When Hg incorporated on the Cd sublattice (Hg_Cd) in Cu2CdO4 in I4_1/a (1 in 4) is calculated with HSE06, the calculated max. energy gap near EF is 1.761 eV and the calculated E_gap (HOMO-LUMO) is 1.761 eV.
We ran r²SCAN+D3(BJ) on neutral H at an interstitial site (H_i) in ordered In0.25Al0.75P in Pm (32-atom cell) and found that its calculated max. energy gap near EF is 1.098 eV and its calculated E_gap (HOMO-LUMO) is 0.000 eV.
We ran HSE06 on a neutral vacant Ag site (Va_Ag) in AgMnInTe3 in P1 (36-atom cell) and found that its calculated max. energy gap near EF is 1.304 eV and its calculated E_gap (HOMO-LUMO) is 0.000 eV.
We ran DD-r²SCANH on Ge substituting for Sb in alpha-Cs3Sb2Cl9 in P-3m1 (1 in 4) and found that its calculated max. energy gap near EF is 2.020 eV and its calculated E_gap (HOMO-LUMO) is 0.000 eV. When undoped Cs3Sb2Cl9 (P-3m1) is measured, the optical gap is 2.96 eV (powder, absorption edge).
We ran DD-r²SCANH on SnGe2SiSe8 in P-4 and found that its calculated max. energy gap near EF is 3.077 eV and its calculated E_gap (HOMO-LUMO) is 3.077 eV.
When Bi substituting for V in scheelite-type LuVO4 in I41/a (1 in 4) is calculated with HSE06, the calculated max. energy gap near EF is 3.734 eV and the calculated E_gap (HOMO-LUMO) is 3.734 eV. When undoped LuVO4 (I41/amd) is measured, the band gap is 3.8 eV (single crystal).
When In6N2P3As in P3m1 is calculated with HSE06, the calculated max. energy gap near EF is 0.210 eV and the calculated E_gap (HOMO-LUMO) is 0.210 eV.
We ran PBEsol on CdHgZn2Se4 in Pm and found that its calculated max. energy gap near EF is 0.218 eV and its calculated E_gap (HOMO-LUMO) is 0.218 eV.
When MgCdZn4S6 in R3m is calculated with DD-RSH-CAM, the calculated max. energy gap near EF is 3.440 eV and the calculated E_gap (HOMO-LUMO) is 3.440 eV.
When a neutral S vacancy (site 1 of 4) in Cd5ZnS4Se2 in P3m1 (36-atom cell) is calculated with HSE06, the calculated max. energy gap near EF is 1.716 eV and the calculated E_gap (HOMO-LUMO) is 1.716 eV.
We ran rVV10 on Zn incorporated on the Ga sublattice (Zn_Ga) (site 1 of 3) in InGa3TeS3 in P3m1 (1 in 12) and found that its calculated max. energy gap near EF is 0.392 eV and its calculated E_gap (HOMO-LUMO) is 0.000 eV.
We ran MS-B86bl on K3NaZn2Sn2 in Pm and found that its calculated max. energy gap near EF is 0.250 eV and its calculated E_gap (HOMO-LUMO) is 0.250 eV.
When Si substituting for O in cubic BaZrO3 in Pm-3m (16.7% Si) is calculated with HSE06, the calculated max. energy gap near EF is 0.831 eV and the calculated E_gap (HOMO-LUMO) is 0.000 eV. When undoped BaZrO3 (cubic perovskite, Pm-3m) is measured, the band gap is 5.3 eV.
When a neutral vacant In site (Va_In) (site 1 of 3) in ordered Sc0.5In0.5N in P4mm (48-atom cell) is calculated with vdW-DF2 (remark: doubtful: the cells may be in different spin or electronic states, so their differences needn't come from the stated change), the calculated max. energy gap near EF is 0.287 eV.
When Sc incorporated on the Ag sublattice (Sc_Ag) in silver tetracyanoborate in P-43m (1 in 4) is calculated with M06-SX, the calculated max. energy gap near EF is 4.942 eV, the calculated E_gap (HOMO-LUMO) is 1.058 eV, the net spin magnetization integrated over the cell is 2 Bohr magnetons and the largest on-site spin moment is 0.834 Bohr magnetons.
When PbC2N2S2 in C2/c is calculated with HSE06, the calculated max. energy gap near EF is 3.546 eV and the calculated E_gap (HOMO-LUMO) is 3.546 eV.